Simulation summary

## MgScSe2I(100) surface (I-4m2), 6.4 Å film
DFT-PBEsol results
calculated band gap: 0.20 eV

## 3C-SiC (F-43m), P substituting for Si, 1 in 16
MS2 results
calculated widest gap in the density of states around EF: 1.665 eV
calculated energy gap between occupied and unoccupied states: 0.000 eV
expt.: undoped SiC (β (cubic, 3C), F-43m): band gap 2.3 eV

## Li8Au4Ga2AsP (Pm)
DFT-r2SCAN results
electronic density of states near the Fermi level (within about 0.4 eV): 0.213 states/eV per atom

## B2 IrAl(110) surface, 6.3 Å film
DFT (LDA) results
mean distance to the closest neighbouring atom: 2.543 Å
distance between the top and bottom atomic planes of the slab: 4.391 Å
shortest interatomic distance: 2.502 Å

## theta-Al2O3 (C2/m), (100) surface, 11.6 Å film
HSE06@PBE results
calculated band gap: 6.09 eV
expt.: bulk Al2O3 (θ, C2/m): band gap 7.4 eV

## B2CTe (R3m)
rev-vdW-DF2 results
lattice parameter a: 3.076 Å
c-axis length: 18.36 Å
density: 5.339 g/cm3
mean distance to the closest neighbouring atom: 1.794 Å
mean interlayer distance: 6.120 Å

## K4IrO4 (I4/m), neutral Ir interstitial, 36-atom cell
DFT-HSE06 results
calculated energy gap between occupied and unoccupied states: 0.870 eV
total magnetization of the cell: 9 μB
largest atomic spin magnetic moment: 1.233 μB

## Ga6PAs2Sb3 (Pm), neutral P interstitial, 24-atom cell
DFT-r2SCAN results
calculated widest gap in the density of states around EF: 0.397 eV
calculated energy gap between occupied and unoccupied states: 0.000 eV

## ZrHfO4 (I-4m2)
DFT-PBEsol results
atomic volume: 14.1 Å3/atom

## RuIr(110) surface (P4/mmm), 3.8 Å film
WC results
remark: doubtful: it includes the strain energy of another functional's geometry
surface energy σ: 3.36 J/m²

## InGa3Se4 (Cm)
PET-OMat-S+D3(BJ) (machine-learned potential) results
B0: 30 GPa

## InAlB2Sb4(010) surface (Cm), 8.1 Å film
DFT-PBEsol results
mean distance to the closest neighbouring atom: 2.381 Å
distance between the top and bottom atomic planes of the slab: 7.473 Å
shortest interatomic distance: 2.244 Å

## Pt2CuAl (P4/mmm), neutral Al-on-Cu antisite, 32-atom cell, from the pure elements
DFT-r2SCAN results
remark: doubtful: it includes the strain energy of another functional's geometry
formation enthalpy: -1.62 eV

## Ga2O3, (100) film, about 12 Å thick
HSE06+D3(BJ) results
ionization potential (IP): 8.27 eV

## KCl(001) surface, 6.2 Å film
DFT-PBE results
calculated band gap: 4.89 eV
expt.: bulk KCl (Fm-3m): band gap 8.7 eV

## Hg2SeTe(11-20) surface (R3m), 11.2 Å film
Stillinger-Weber (force field) results
surface energy σ: 0.45 J/m²

## NaSnP (P63mc)
DFT-PBEsol results
calculated widest gap in the density of states around EF: 0.518 eV
calculated energy gap between occupied and unoccupied states: 0.518 eV
expt.: optical gap 0.95 eV (from a Tauc plot for an indirect gap, at an unstated temperature, by diffuse reflectance)

## Mg3CdO4 (Pm-3m)
DFT-HSE06 results
remark: doubtful: it includes the strain energy of another functional's geometry
CdO–MgO mixing energy (Fm-3m endmembers as reference): 143.3 meV/atom

## KAlF4 (P4/mbm)
PET-MAD-S 1.6 (machine-learned potential) results
formation energy from the elements: -3.67 eV per atom

## ZrTi2N3 (P-3m1)
DFT-PBE results
lattice parameter a: 3.094 Å
c-axis length: 7.563 Å
density: 6.064 g/cm3
mean distance to the closest neighbouring atom: 2.170 Å
shortest interatomic distance: 2.152 Å

## TlGeF3 (P21/m), 2D slab, 2 layers
rev-vdW-DF2 results
mean distance to the closest neighbouring atom: 2.068 Å
z_max − z_min of the atomic positions: 12.14 Å
mean interlayer distance: 7.003 Å

## CSi2N4(010) surface (P21/m), 4.1 Å film
DFT-PBEsol results
ionization potential (IP): 5.56 eV

## InGaS2 (P63mc)
PET-MAD-S 1.6+D3(BJ) (machine-learned potential) results
formation energy from the elements: -0.77 eV per atom

## CoAl3(111) surface (Pm-3m), 6.5 Å film
DFT-PBEsol results
mean distance to the closest neighbouring atom: 2.582 Å
distance between the top and bottom atomic planes of the slab: 4.566 Å
shortest interatomic distance: 2.512 Å

## NaBiSn2O6 (R3), Ga on the Sn site (site 2 of 2), 1 in 6
PET-OMat-S (machine-learned potential) results
substitution energy: 0.98 eV

## HfSnSi2O8 (I-4m2), neutral Sn vacancy, 48-atom cell
revPBE results
calculated widest gap in the density of states around EF: 2.423 eV
calculated energy gap between occupied and unoccupied states: 0.000 eV

## FeSe (P4/nmm), 2D slab, 1 layer
rev-vdW-DF2 results
remark: doubtful
energy of cleavage: 0.38 J/m²

## Ta2NbC3 (P-3m1), neutral C vacancy (next to 6 Ta), 24-atom cell
WC results
electronic density of states near the Fermi level (within about 0.4 eV): 0.363 states/eV per atom

## Zn2STe (P3m1), neutral H interstitial defect, 36-atom cell
DFT-PBEsol results
maximum displacement of a host atom from its unrelaxed position: 0.942 Å

## Hg2GeO4 (Fddd), 2D slab, 2 layers
HSE06@PBE results
electron affinity: 4.27 eV

## β-AlNi, Zn on the Al site, 1 in 16
AM05 results
remark: doubtful: it includes the strain energy of another functional's geometry
substitution energy: 0.80 eV

## FeB-type TiSi(100) surface (Pnma), 6.5 Å film
PW91 results
remark: doubtful
electronic density of states near the Fermi level (within about 0.2 eV): 0.530 states/eV per atom